Simulation summary

At the r²SCAN level, the (110) surface of Pt2B (space group Pnnm) (ending in Pt over Pt and 2 B) shows a work function Φ of 5.00 eV. According to r²SCAN, the (111) surface of CaPb$_{3}$ (space group Pm$\bar{3}$m) (CaPb$_{3}$ termination above CaPb$_{3}$) has a work function Φ of 3.57 eV. According to r²SCAN, the (10$\bar{1}$1) surface of Mg$_{3}$Au (space group P$\bar{3}$c1) (Mg termination above Au) has a work function Φ of 3.58 eV. At the r²SCAN level, the (111) surface of Co$_{2}$TaAl (space group Fm$\bar{3}$m) (Co termination above Ta) shows a work function Φ of 4.27 eV. At the r²SCAN level, the (001) surface of Y$_{4}$PtGa$_{3}$ (space group Imm2) (Y termination above Ga) shows a work function Φ of 2.90 eV. At the r²SCAN level, the (001) surface of SrMg$_{9}$Ga$_{3}$ (space group C2/m) (SrGa$_{2}$ termination above 2 Mg) shows a work function Φ of 3.01 eV. According to r²SCAN, the (10$\bar{1}$1) surface of Ho$_{5}$Ge$_{3}$C (space group P6$_{3}$/mcm) (C termination above Ho) has a work function Φ of 2.61 eV. At the r²SCAN level, the (110) surface of Ga4Al5 (space group Cmmm) (ending in GaAl2 over GaAl2) shows a work function Φ of 4.08 eV. At the r²SCAN level, the (010) surface of BiMoO$_{4}$ (space group Cmcm) (a half-occupied layer of O termination above MoO) shows a work function Φ of 5.64 eV. According to r²SCAN, the (011) surface of Co$_{4}$Ni$_{3}$ (space group Immm) (a half-occupied layer of Ni termination above Ni and Co) has a work function Φ of 4.60 eV. According to r²SCAN+rVV10, the (101) surface of Y$_{6}$PdTe$_{2}$ (space group Pnma) (Y termination above a half-occupied layer of Y, Pd, Y, Te and Y) has a work function Φ of 3.19 eV. According to r²SCAN, the (10$\bar{1}$0) surface of BaLaPd$_{4}$Sn$_{2}$ (space group P$\bar{6}$m2) (2 Sn termination above LaPd$_{2}$) has a work function Φ of 4.45 eV. According to r²SCAN, the (110) surface of Th$_{2}$Au (space group I4/mcm) (a half-occupied layer of Th termination above Th) has a work function Φ of 2.93 eV. At the r²SCAN level, the (100) surface of VFe (space group Pm$\bar{3}$m) (V termination above Fe) shows a work function Φ of 3.66 eV. According to r²SCAN, the (130) surface of SrLaGa$_{3}$ (space group Cmcm) (Ga termination above Ga and Sr) has a work function Φ of 3.18 eV. According to r²SCAN, the (10-11) surface of Bi6SeO12 (space group R-3) (ending in O over Se) has a work function Φ of 5.44 eV. According to r²SCAN+rVV10, the (0001) surface of La$_{5}$Sb$_{3}$ (space group P6$_{3}$/mcm) (2 La termination above La$_{3}$Sb$_{3}$) has a work function Φ of 2.62 eV. At the r²SCAN level, the (001) surface of YMg11Pd (space group C2/m) (ending in half a plane of MgPd over 2 Mg) shows a work function Φ of 3.53 eV. At the r²SCAN level, the (100) surface of LaMgRh (space group Pnma) (Mg termination above La) shows a work function Φ of 3.04 eV. According to r²SCAN, the (0001) surface of SrPd$_{5}$ (space group P6/mmm) (SrPd$_{2}$ termination above 3 Pd) has a work function Φ of 3.83 eV. According to r²SCAN+rVV10, the (01$\bar{1}$8) surface of Bi$_{2}$Ge$_{3}$Te$_{6}$ (space group R3m) (Te termination above Bi, Te, Bi, Te, Ge and Te) has a work function Φ of 4.39 eV. According to r²SCAN, the (100) surface of CuNiF$_{5}$ (space group P$\bar{1}$) (F termination above F and F) (remark: The work function lies outside the usual range, so it may be wrong) has a work function Φ of 9.05 eV. According to r²SCAN, the (100) surface of Cu2ZnSnSe2S2 (space group Fmm2) (ending in ZnSnSe2 over Cu2S2) has a work function Φ of 5.41 eV. Measurements on Os (P63/mmc) find a work function of 4.83 eV (vacuum thermionic emission). According to r²SCAN, the (10$\bar{1}$1) surface of hcp osmium (Os termination above Os) has a work function Φ of 5.29 eV.